Simulation summary

Q: What does MS2 give for KF in Fm-3m?
A: The longitudinal acoustic velocity (v$_L$) is 4.78 km s⁻¹, the shear-wave speed is 2.68 km s⁻¹ and the characteristic Debye temperature Θ is 328 K.
Experiment gives it a longitudinal speed of sound of 4.618 km/s (rock salt, 295 K, Hill average of single-crystal constants, ultrasonic pulse), a transverse speed of sound of 2.609 km/s (rock salt, 298 K, Hill average of single-crystal constants, ultrasonic pulse) and a Debye temperature of 336 K (measured at about half the Debye temperature).

Task: estimate the vdW-DF-cx result for Fe$_2$As in No. 129.
Answer: longitudinal acoustic velocity (v$_L$) 5.14 km s⁻¹, shear-wave speed 2.24 km s⁻¹ and characteristic Debye temperature Θ 322 K
In the lab, it shows a Debye temperature of 296 K (polycrystal, calorimetric, low-temperature specific heat).